DFT results

We ran r2SCAN+D3(BJ)-ATM+SOC on Ir2Nb3Zr3 [Pmm2, orthorhombic] and found that its volume is 18 Å³/atom.

When Cu8Cd [I4/mmm, tetragonal] is calculated with DFT-HSE06, the volume is 13 Å³/atom.

We ran DFT-PBEsol on Co2ZrSb2 [P-3m1, trigonal] (pressurized to 6 GPa) and found that its volume is 17 Å³/atom.

We ran DFT-PBEsol on Fe2Co5 [C2/m, monoclinic] and found that its volume is 11 Å³/atom.

We ran DFT-r2SCAN on SnAuRhSc [I-4m2, tetragonal] and found that its volume is 18 Å³/atom.

We ran DFT-r2SCAN on HfFeAl5 [P4/mmm] (at 10 GPa) and found that its volume is 15 Å³/atom.

When RuTa3 [P4/mmm, tetragonal] (ε_biax = -0.75% in the (001) plane) is calculated with MACE-MPA-0 (machine-learned potential), the volume is 17 Å³/atom.

When Al2Ag2SeS3 [C2, monoclinic] is calculated with DFT-r2SCAN, the volume is 22 Å³/atom.

We ran DFT-PBEsol on Pd3Si4 [C2/m] (-1% biaxial strain in the (001) plane) and found that its volume is 15 Å³/atom.

When GaYAg2GeO6 [C2, monoclinic] (pressurized to 1.5 GPa) is calculated with DFT-r2SCAN, the volume is 14 Å³/atom.

We ran MACE-MPA-0 (machine-learned potential) on W3Cr3Ge2 [R32, rhombohedral] and found that its volume is 14 Å³/atom.

We ran rVV10 on C5H7N11O6 [P-1] (at 4 GPa) and found that its volume is 9 Å³/atom. When C5H7N11O6 (P-1) at ambient pressure is measured, the volume is 9.97 Å³/atom (150 K, diffraction).

We ran rVV10 on C7H8Cl2O4 [C2, monoclinic] (pressurized to 2 GPa) and found that its volume is 10 Å³/atom. In the lab, C7H8Cl2O4 (C2) at ambient pressure shows a volume of 11.42 Å³/atom (100 K, diffraction).

We ran rev-vdW-DF2 on ZrHf4S10 [P-3m1, trigonal] and found that its volume is 22 Å³/atom.

When CdAg2SiSTe3 [P1, triclinic] (P1 site ordering, fraction of unlike pairs = 67%) is calculated with DFT-HSE06, the volume is 29 Å³/atom.

When La2SrSe2F4 [I4/mmm, tetragonal] is calculated with PBEsol+D3, the volume is 19 Å³/atom.